| compound | space group | case | theory | remark | result | experiment |
|---|---|---|---|---|---|---|
| RbAu<sub>3</sub>S<sub>2</sub> | C2/m | - | GGA-PBE | - | volume 29.8 Å³/atom | - |
| NaMgAs | P4/nmm | -1.5% uniaxial strain along [001] | GGA-PBE | - | lattice constant a 4.436 Å; lattice constant c 7.067 Å; density 2.919 g/cm³; mean distance to the nearest neighbour 2.781 Å; shortest distance from Na to its first shell of neighbours 2.947 Å; longest distance from Na to its first shell of neighbours 3.668 Å | unstrained NaMgAs (P4/nmm): a = 4.422, c = 7.138 Å (diffraction) |
| Ga<sub>2</sub>AlPSb<sub>2</sub> | P3m1 | - | PET-MAD-S 1.6 (machine-learned potential) | without LO-TO splitting | top optical phonon 349 cm-1 | - |
| ordered In<sub>0.25</sub>Ga<sub>0.5</sub>Al<sub>0.25</sub>P | Amm2 | -3% biaxial strain in the (100) plane, other dimensions held | GGA-PBEsol | doubtful | mean electronic relative permittivity 9.946; long-wavelength refractive index (mean over directions) 3.154 | - |
| ordered Si<sub>0.5</sub>Ge<sub>0.5</sub> | P6<sub>3</sub>mc | -4.5% biaxial strain in the (0001) plane | r2SCAN meta-GGA | - | lowest optical phonon at the zone centre (negative if imaginary) 55.04 cm⁻¹ | - |
| BaSnHf<sub>2</sub>O<sub>6</sub> | P4/mmm | - | MACE-MPA-0 (machine-learned potential) | without LO-TO splitting | top optical phonon 742 cm-1 | - |
| ordered W<sub>0.5</sub>Mo<sub>0.5</sub>Se<sub>2</sub> | P-3m1 | - | DFT-LDA | - | calculated smallest direct gap 1.259 eV | W0.5Mo0.5Se2 (alloy, P63/mmc): smallest direct gap = 1.56 eV (optical absorption at room temperature) |
| PdNiSi<sub>2</sub> | Pmn2<sub>1</sub> | +1% uniaxial strain along [001] | GGA-PBEsol | - | longest distance from Pd to its first shell of neighbours 2.802 Å; mean transverse strain -0.365 % | - |